At the r2SCAN meta-GGA level, 4H-SiC (P63mc starting geometry) shows a formation energy of -0.36 eV/atom. Experimentally, it has a formation enthalpy of -66.6 kJ/mol (4H). At the r2SCAN meta-GGA level, Ru2IrCo in No. 156 (+1% (0001) biaxial strain) shows a density of states within about 0.4 eV of the Fermi level of 0.926 states/eV per atom, a spin polarisation near the Fermi level of -14.33 % and a largest spin moment on one atom of 2.113 μB. At the WC level, double perovskite Ba2NiMoO6 shows a largest spin moment on one atom of 1.585 μB. Experiment gives Ba2NiMoO6 (Fm-3m) an ordered moment of 2.04 μB (for Ni, neutron powder diffraction). At the vdW-DF-cx level, Ba2Pd4PBi3 in No. 99 shows a density of states within about 0.2 eV of the Fermi level of 0.554 states/eV per atom. According to DFT (PBE), PbB2GeO6 in No. 148 (-1% (0001) biaxial strain) has a lattice constant a of 4.797 Å, a lattice constant c of 17.07 Å, a density of 5.819 g/cm³, a mean distance to the nearest neighbour of 1.556 Å, a shortest distance from B to its first shell of neighbours of 1.383 Å and a longest distance from B to its first shell of neighbours of 1.383 Å. According to DFT (PBEsol), GaAl2As3 in No. 156 (+0.8% [1-100] uniaxial strain) has a lowest optical phonon at the zone centre (negative if imaginary) of 60.17 cm⁻¹. At the PET-MAD-S 1.6 (machine-learned potential) level, Cd2Zn2Se3Te in Pmm2 (+3.6% shear strain between [001] and [010]) shows a lowest optical phonon at the zone centre (negative if imaginary) of 41.66 cm⁻¹. According to DFT (PBE), LaRu2Ge2 in No. 139 (-1% (110) biaxial strain) has a density of states within about 0.2 eV of the Fermi level of 0.459 states/eV per atom, an energy relative to the unstrained cell of 2.771 meV/atom and a mean in-plane stress, positive in tension of -2.367 GPa.